DFT results

[HISS] Ga₇P₂As₅ in I-4m2: calculated largest eigenvalue gap in the neighborhood of the Fermi level = 2.172 eV, calculated energy gap between occupied and unoccupied states = 2.172 eV
[HSEsol] Y₂Au₂Si₃ in P2₁/m: density of states within about 0.4 eV of the Fermi energy = 0.229 states/eV per atom
[HSE06+D3] ordered Hf₀.₈Zr₀.₂Se₂ in C2/m, two-dimensional structure, 2-layer-thick film: EA = 4.91 eV
[r2SCAN] Th2S3-type Ti₂O₃, Hf_Ti center (site 2 of 2), 1/16 substitution (remark: doubtful): substitution energy E_sub = -0.33 eV
[PBEsol] SrCu₂Al₃ in Cmcm: density of states within about 0.4 eV of the Fermi energy = 0.246 states/eV per atom
[HSE06] CeCoGe3 in I4mm, Zr substituting for Ce, 1 in 5 (remark: doubtful: the cells may be in different spin or electronic states, so their differences needn't come from the stated change): substitution energy E_sub = 1.70 eV
[LDA] NbFeIrAl in F-43m: density of states within about 0.4 eV of the Fermi energy = 0.610 states/eV per atom, spin polarization P close to the Fermi level = 61.52 %, largest local magnetic moment (spin contribution) = 0.962 Bohr magnetons
[WC] K₃Au₃As₂ in R-3m, Cd_Au center, 1/12 substitution (remark: doubtful: it includes the strain energy of another functional's geometry): substitution energy E_sub = 0.67 eV
[TM] HfMoN₂ in P-6m2, W_Hf center, doped with 25% tungsten: density of states within about 0.4 eV of the Fermi energy = 0.444 states/eV per atom
[HSE06] VNbO4 in Pmma: cell volume per atom = 18.0 A^3/atom
[LDA] β-MgMoO4 in C2/m: calculated largest eigenvalue gap in the neighborhood of the Fermi level = 3.801 eV, calculated energy gap between occupied and unoccupied states = 3.801 eV; vs experimental value: band gap 4.97 eV (single crystal, optical absorption edge)
[r2SCAN] Ga3Al5N7P in P3m1, Er substituting for Al (site 2 of 5), 1 in 15: total spin magnetic moment of the cell = 2.92 Bohr magnetons, largest local magnetic moment (spin contribution) = 2.788 Bohr magnetons
[HSE06] ordered InP₀.₁₂₅As₀.₇₅Sb₀.₁₂₅ in Pmm2: calculated largest eigenvalue gap in the neighborhood of the Fermi level = 0.343 eV, calculated energy gap between occupied and unoccupied states = 0.343 eV
[sX-LDA] CsMgI3 in P63/mmc: calculated min. direct gap = 3.704 eV; vs experimental value: band gap 4.8 eV (CsNiCl3 type, approximate value)
[PBEsol] TiAu₂ in I4/mmm, Pb_Au center, 1/18 substitution: substitution energy E_sub = 2.33 eV
[PBEsol] YPd₅Sn in P4/mmm: density of states within about 0.4 eV of the Fermi energy = 0.224 states/eV per atom, Voigt–Reuss–Hill shear modulus = 51.60 GPa, aggregate Young's modulus Y (VRH) = 138.2 GPa, elastic tensor component C11 = 186.4 GPa, elastic tensor component C12 = 119.7 GPa, elastic tensor component C13 = 121.3 GPa